DFT results

monoclinic Pt1 Rh6 (C2/m, no. 12), +0.8% uniaxial deformation along [010] by r2SCAN meta-GGA -> unit-cell edge length a 8.518 Å, unit-cell parameter b 3.849 Å, c 6.030 Å, calculated density 13.79 g/cm3, average nearest-neighbor distance 2.670 Å, d_min(Rh–first shell) 2.657 Å
orthorhombic vanadia (Pmmn, no. 59) by B3PW91 -> calculated band gap 3.84 eV; vs observed: band gap 2.24 eV (single crystal, semiconducting state)
trigonal Al1 Ga7 S3 Se5 (P3m1, no. 156), applied [1-100]–[11-20] shear of +2.25% by DFT-LDA -> calculated smallest direct gap 1.127 eV
monoclinic C7H5AtO2 (P2_1, no. 4) by r2SCAN+rVV10 -> calculated band gap 2.30 eV
tetragonal Au2 K1 P1 (I-42d, no. 122), biaxially strained by +0.75% in the (001) plane by HSE06 hybrid DFT (remark: doubtful) -> calculated smallest direct gap 1.549 eV, hole effective mass m_h* harmonically averaged over directions 0.387 mₑ, strain energy 0.144 meV/atom, ⟨σ_∥⟩ (tension positive) 0.134 GPa
hexagonal Ba1 Rh3 Zn2 (P6/mmm, no. 191), biaxially strained by -1.2% in the (0001) plane by r2SCAN meta-GGA (remark: doubtful: the average over energy may be far from the value at the Fermi level itself, and can even change the other way) -> electronic density of states near the Fermi level (within about 0.2 eV) 0.976 states/eV per atom
cubic Cu1 Mo1 Pd1 Pt1 (F-43m, no. 216) by HSE06 hybrid DFT (remark: without LO-TO splitting) -> top zone-centre optical mode 183 1/cm
monoclinic Ag2 Hg1 S2 Sn1 Te2 (C2, no. 5) by PET-MAD-S 1.6 (machine-learned potential) (remark: without LO-TO splitting) -> top zone-centre optical mode 307 1/cm
Na2HfF6 (P-31m) by PET-MAD-S 1.6 (machine-learned potential) -> modulus of rigidity (Hill average) 25.15 GPa, Young's modulus (Voigt–Reuss–Hill average) 64.41 GPa, c11 70.53 GPa, c12 29.67 GPa, c13 41.29 GPa, c33 78.72 GPa
C20H14N2O8 (P-1), at 2 GPa by r2SCAN+D4 -> atomic volume 8.6 A^3/atom; vs observed: C20H14N2O8 (P-1) at ambient pressure: volume 9.84 Å³/atom (296 K, diffraction)
monoclinic Ag2 Au4 Hg1 In1 Mg4 (P2/m, no. 10) by r2SCAN meta-GGA -> unit-cell edge length a 5.782 Å, unit-cell parameter b 4.683 Å, c 8.113 Å, calculated density 10.71 g/cm3, average nearest-neighbor distance 2.778 Å, β (conventional cell) 90.47 °
orthorhombic Ag1 Co1 Cu1 Pt1 (Pmm2, no. 25) by HSE06 hybrid DFT -> electronic density of states near the Fermi level (within about 0.2 eV) 0.321 states/eV per atom, degree of spin polarisation around E_F -26.79 %, modulus of rigidity (Hill average) 36.24 GPa, Young's modulus (Voigt–Reuss–Hill average) 100.1 GPa, maximum spin magnetic moment on a single atom 2.442 Bohr magnetons, Poisson's ratio (Voigt–Reuss–Hill average) 0.381
tetragonal Fe2 In1 Si1 (P4/mmm, no. 123), AFM, alternating (110) planes by r2SCAN meta-GGA -> atomic volume 13.5 A^3/atom
tetragonal Al4 Rh3 Ru1 (P4/mmm, no. 123) by optPBE-vdW -> E_form -1.01 eV atom⁻¹
orthorhombic Cu4 Ge2 S3 Se3 (Pmm2, no. 25), Pmm2 ordering, 50% unlike pairs by r2SCAN meta-GGA -> atomic volume 20.1 A^3/atom
cubic Cu1 Ni2 Pb1 (Fm-3m, no. 225) by HSE06 hybrid DFT (remark: without LO-TO splitting) -> top zone-centre optical mode 196 1/cm
orthorhombic Al1 Cu6 Ti5 (Immm, no. 71) by DFT (PBEsol) -> lowest ω_opt(Γ) (< 0 if imaginary) 50.62 1/cm
Al8C2S7O (Cm), -0.75% biaxial strain in the (010) plane by r2SCAN meta-GGA -> m_e* 0.34 mₑ
Cd5S4Se (R3m), -0.5% biaxial strain in the (0001) plane by r2SCAN meta-GGA -> unit-cell edge length a 4.173 Å, c 51.66 Å, calculated density 4.918 g/cm3, average nearest-neighbor distance 2.553 Å, d_min(S–first shell) 2.539 Å, longest S–X distance (X = first-shell neighbor) 2.552 Å
Pb2Zn2SeTe3 (P-4m2), at 3 GPa by r2SCAN meta-GGA -> unit-cell edge length a 4.223 Å, c 14.38 Å, calculated density 6.518 g/cm3, average nearest-neighbor distance 2.716 Å, d_min(Te–first shell) 2.596 Å, longest Te–X distance (X = first-shell neighbor) 3.043 Å
tetragonal bismuth tetroxide (P4_2/mnm, no. 136) by DFT (PBEsol) -> atomic volume 15.4 A^3/atom; vs observed: BiO2 (P21/m): volume 23.80 Å³/atom (298 K, diffraction)
ZrPd8 (I4/mmm), at 8 GPa by r2SCAN meta-GGA -> unit-cell edge length a 8.277 Å, c 3.908 Å, calculated density 11.69 g/cm3, average nearest-neighbor distance 2.756 Å, d_min(Pd–first shell) 2.755 Å, longest Pd–X distance (X = first-shell neighbor) 2.767 Å
trigonal Al1 C3 Hf5 Ta1 (P3m1, no. 156) by r2SCAN meta-GGA -> E_form -0.60 eV atom⁻¹
CoCu3 (Cmmm) by EAM (force field) -> bulk modulus 131 GPa
monoclinic As2 Ga3 P2 Sb1 (Cm, no. 8) by r2SCAN meta-GGA -> atomic volume 22.8 A^3/atom
orthorhombic Al6 Pt1 Ru5 (Cmmm, no. 65) by MGGAC -> electronic density of states near the Fermi level (within about 0.4 eV) 0.531 states/eV per atom
trigonal Mo2 S5 Te3 W2 (P3m1, no. 156) by BEEF-vdW -> E_form -0.54 eV atom⁻¹
tetragonal Ge1 Li2 Ra1 Se4 (I-42m, no. 121), -2.4% uniaxial deformation along [100], cell otherwise fixed by HSE06 hybrid DFT -> m_e* 0.39 mₑ
Hf2Ti2SnS10 (C2/m), at 6 GPa by SCAN+rVV10 (remark: doubtful: the gap is so narrow that the bands may be crossed or inverted) -> calculated band gap 0.14 eV
AuLi2 (Immm) by optB88-vdW (remark: doubtful: it relaxed to a cell whose proportions differ from the given one's by over 8%) -> electronic density of states near the Fermi level (within about 0.2 eV) 0.341 states/eV per atom, ⟨v_F⟩ 7.864 10⁵ m/s
cubic F1 Mg6 N1 Si2 (Fm-3m, no. 225), biaxially strained by +0.8% in the (111) plane by r2SCAN meta-GGA -> calculated band gap 0.00 eV
monoclinic Bi3 O2 S4 Sb1 (Cm, no. 8), at 1.5 GPa by sX-LDA -> calculated smallest direct gap 1.656 eV